First-principles data

r²SCANh run on MgCd5S6 (No. 21) finished: calculated energy gap = 2.52 eV
PBEsol run on KH2PO3S (Cm), +3% biaxial strain in the (001) plane (remark: doubtful) finished: shortest H nearest-neighbour distance = 1.045 Å, first-shell H bond distance (max.) = 1.045 Å
r2SCAN run on chalcopyrite CuAlSe2 (I-42d) finished: calculated min. direct gap = 1.521 eV; vs experiment: band gap = 2.67 eV (chalcopyrite)
HSE06+D3 run on TiS2Br2 (C2/m), on the lattice of ZrS2Br2 finished: calculated energy gap = 1.97 eV
rVV10 run on C20H18 (No. 5), at 4.5 GPa finished: lowest optical-branch frequency at the BZ center (negative for an imaginary mode) = 67.67 cm^-1
r2SCAN run on Mn6NiBi2 (No. 189) finished: volume per atom = 18.7 A^3/atom
HSE06 run on SrMnSn (No. 129), at 0.5 GPa finished: maximum local spin moment = 4.321 Bohr magnetons
PBEsol run on orthorhombic nickel monogermanide finished: volume per atom = 13.1 A^3/atom; vs experiment: volume = 13.40 Å³/atom (diffraction)
r²SCAN+rVV10 run on FeBi2F8 (No. 12), under biaxial strain of +1% in the (001) plane finished: volume per atom = 14.4 A^3/atom
rev-vdW-DF2 run on HgI (I4/mmm), at 0.5 GPa finished: hole effective mass (harmonic mean over directions) = 0.457 mₑ
r²SCAN+D3(BJ) run on C4H8N10O8 (No. 2), under biaxial strain of -1.5% in the (001) plane finished: strain energy per atom = 0.664 meV per atom, average in-plane stress (σxx + σyy)/2 (tensile > 0) = -0.698 GPa
PET-OMat-S+D3(BJ) (machine-learned potential) run on Li6TaBiO8 (No. 42), uniaxial strain ε = -2% along [010] finished: volume per atom = 9.6 A^3/atom
GW (G0W0 from PBE) run on CaS2 (C2/c) finished: calculated min. direct gap = 2.784 eV
r2SCAN run on Mo3Co2Ni (No. 187) finished: ρ = 9.778 g/cm3, average nearest-neighbor distance = 2.628 Å, lattice parameter along the a axis = 2.669 Å, length of lattice vector c = 12.78 Å, mean distance between the cobalt site and the 12 closest atoms = 2.649 Å
HSE12 run on Nb3Au (No. 129) finished: calculated energy gap = 0.00 eV; vs experiment: Nb3Au (A15, Pm-3n): band gap = 0 eV (a metal, no gap)
MACE-MPA-0 (machine-learned potential) run on Ir8Li3ZnGe4 (No. 139), in the Co8Li3ZnGe4 lattice finished: elastic stiffness coefficient c44 = 157.4 GPa, isotropic Poisson ratio (VRH) = 0.325, polycrystalline P-wave velocity = 5.980 km/s, polycrystalline transverse sound velocity = 3.042 km/s, θD from elastic constants = 448.8 K